Within DFT (PBEsol), GeSi2N4 [P21/m] (-3.6% biaxial strain in the (001) plane) is found to have a volume of 11 Å^3/atom. InTlBi2 [P3m1] (at 1.5 gigapascals) was studied in DFT (PBEsol), where its volume change equals -4.011 %. As3N5 [Imm2] (biaxially strained by -2.4% in the (100) plane) was studied in PBEsol+D3(BJ), where its reciprocal of the direction-averaged inverse hole effective mass equals 1.295 m_e. ZrMoCN [R3m] was studied in DFT (LDA), where its volume equals 11 Å^3/atom. Within TPSS, YAl3O6 [C2/m] (remark: doubtful: it includes the strain energy of another functional's geometry) is found to have an E_f of -3.2 eV atom⁻¹. Within DFT (PBEsol), KNaH2Se2 [Pm] (remark: doubtful: it includes the strain energy of another functional's geometry) is found to have an E_f of -0.6 eV atom⁻¹. Within PBE+D3(BJ), Bi2Sb4SeTe8 [Cm] (+4.5% biaxial strain in the (100) plane, other dimensions held) is found to have a theoretical direct gap E_g,dir of 0.231 eV. perovskite-type RbNbO3 [Amm2] (uniaxial ε_[001] = +2.4%, ε_⊥ = 0) was studied in DFT (PBEsol), where its average nearest-neighbor distance equals 2.082 Å and its longest O–neighbour distance in the first coordination sphere equals 2.009 Å. Zn2PBr [P3m1] was studied in PBE+D3(BJ), where its E_f equals -0.4 eV atom⁻¹. Within PET-OMat-S (machine-learned potential), FePtNi2 [Pmma] (-1.2% [100] uniaxial strain) is found to have a total energy per atom referenced to zero strain of 1.520 meV per atom and a uniaxial normal stress (compression negative) of -3.332 GPa. HfNb4N5 [I4/mmm] was studied in MACE-MPA-0 (machine-learned potential), where its bulk modulus B equals 313 GPa. Within DFT (PBEsol), ordered In0.5Al0.5N [P3m1] (+3% [0001] uniaxial strain) is found to have a lattice constant a of 3.290 Å, a unit cell dimension c of 11.18 Å, a crystal density of 5.384 g/cm³, an average nearest-neighbor distance of 1.989 Å, a shortest center-to-vertex distance in the Al coordination polyhedron of 1.893 Å and a longest Al–neighbour distance in the first coordination sphere of 1.989 Å. Within DFT (PBE), MgBeS4 [P21/c] (remark: doubtful) is found to have a reciprocal of the direction-averaged inverse hole effective mass of 0.507 m_e. Within DFT (PBEsol), rock-salt CsCl [Fm-3m] (+2% biaxial strain in the (001) plane, other dimensions held) (remark: without LO-TO splitting) is found to have an ω_max(Γ) of 100 1/cm. When CsCl (Pm-3m) is measured, the highest zone-centre phonon is 101 cm⁻¹ (film, far-infrared transmission). InI [Cmcm] was studied in GW (G₀W₀@PBE), where its theoretical energy gap equals 1.8 eV. Within GW (G₀W₀@PBE), Li2SrSnS4 [I-42m] (-1.2% uniaxial strain along [100]) is found to have a theoretical energy gap of 3.9 eV. In experiments on unstrained Li2SrSnS4 (I-42m), the optical gap is 3.1 eV (at an unstated temperature, from the absorption edge). Within MACE-MPA-0 (machine-learned potential), RuMn3O8 [Pm] (remark: not the ground state) is found to have a bulk modulus B of 89 GPa. PtNi3Si4 [P21] was studied in DFT (PBE), where its shortest center-to-vertex distance in the Si coordination polyhedron equals 2.272 Å and its longest Si–neighbour distance in the first coordination sphere equals 2.826 Å. RuPtCu2Al8 [C222] was studied in DFT (r2SCAN), where its electronic DOS in a window of about ±0.4 eV centered on the Fermi energy equals 0.397 states/eV per atom. Within vdW-DF, BaPdNiAs2 [I-4m2] is found to have an E_f of -0.7 eV atom⁻¹. An ultrathin sheet of ordered W0.5Mo0.5O3 (biaxial strain ε_∥ = -1.6%) was studied in DFT (PBEsol), where its average nearest-neighbor distance equals 1.792 Å, its thickness d from the bottommost to the topmost atom equals 6.456 Å, its shortest center-to-vertex distance in the W coordination polyhedron equals 1.700 Å and its longest W–neighbour distance in the first coordination sphere equals 1.919 Å. Within PET-OMat-S (machine-learned potential), CoFe [Cmmm] (at 2 gigapascals) is found to have a volume of 11 Å^3/atom. When CoFe (Pm-3m) at ambient pressure is measured, the volume is 11.66 Å³/atom (diffraction). MgB2F8 [P-3m1] was studied in PBE+D3(BJ), where its theoretical energy gap equals 8.1 eV. PtNi2 [I4/mmm] (-0.8% [110] uniaxial strain) was studied in DFT (PBE), where its volume equals 13 Å^3/atom. Within DFT (PBE), FeNi3B3 [Cc] (biaxially strained by -1.6% in the (001) plane) is found to have a lattice constant a of 6.271 Å, a lattice parameter b of 4.837 Å, a unit cell dimension c of 7.903 Å, a crystal density of 7.477 g/cm³, an average nearest-neighbor distance of 1.979 Å and a shortest center-to-vertex distance in the Fe coordination polyhedron of 2.036 Å. Within DFT (PBE), SiC [Cm] (+0.8% [010] uniaxial strain) is found to have a volume of 11 Å^3/atom. Experiment gives unstrained SiC (51-layer polytype, R3m) a volume of 10.34 Å³/atom (diffraction). Within DFT (PBEsol), NaMgVO4 [Cmcm] (+1% [001] uniaxial strain) is found to have a lattice constant a of 5.593 Å, a lattice parameter b of 8.766 Å, a unit cell dimension c of 6.821 Å, a crystal density of 3.222 g/cm³, an average nearest-neighbor distance of 1.827 Å and a shortest center-to-vertex distance in the V coordination polyhedron of 1.682 Å. Within DFT (LDA), InAlAsSb [R3m] is found to have an E_f of -0.2 eV atom⁻¹. K4SnS4 [P-43m] (biaxially strained by -1.5% in the (001) plane) was studied in PBEsol+D3(BJ), where its volume equals 27 Å^3/atom. CdMnSe2 [Pm] (+3% biaxial strain in the (100) plane, other dimensions held) was studied in DFT (r2SCAN), where its theoretical energy gap equals 1.4 eV. Within r²SCAN+rVV10, HfWO5 [Amm2] (remark: doubtful: it includes the strain energy of another functional's geometry) is found to have an E_f of -2.8 eV atom⁻¹. ordered In0.5Ga0.5S [P-6m2] (biaxially strained by +1% in the (0001) plane) was studied in PBE+D3(BJ), where its lattice constant a equals 3.770 Å, its unit cell dimension c equals 15.73 Å, its crystal density equals 4.264 g/cm³, its average nearest-neighbor distance equals 2.454 Å, its shortest center-to-vertex distance in the In coordination polyhedron equals 2.507 Å and its longest In–neighbour distance in the first coordination sphere equals 2.781 Å.